Crystal; Space group; System; Functional; Remark; Magnetic moment [μ_B/atom]; measured
GdAuSn; F-43m, cubic; -; PBEsol; -; 2.33; -
Hf2VSe6; -; sheet, strained +0.5% along both in-plane axes; WC; -; 0.13; -
PbTi2HfO6; R32; -; PBE; -; 0.17; -
antiperovskite Fe3RhN; -; (001) biaxial strain, ε = +1%; LDA (VWN); -; 1.65; unstrained Fe3RhN (Pm-3m): net moment = 1.66 μB/atom (from the saturation magnetisation)
C14 Laves phase NbFe2; P63/mmc, hexagonal; -; PBEsol; doubtful; 0.14; -
EuZn2PAs; P3m1; -; r2SCAN; -; 1.40; -
CaTi2CrO7; P21/m, monoclinic; -; PBE+U; -; 0.18; -
Ca3FeN3; P63/m, hexagonal; -; AM05; -; 0.00; -
CrTiCN; Cm, monoclinic; +1.5% biaxial strain in (001), no Poisson relaxation; r2SCAN+rVV10; -; 0.00; -
MnPtNi2; C2/m, monoclinic; -; optB86b-vdW; -; 1.27; -
PbFe2TiO6; R3, rhombohedral; -; revPBE; -; 0.00; -
Ba2SrV2O6; I4/mmm, tetragonal; -; r2SCAN; -; 0.00; -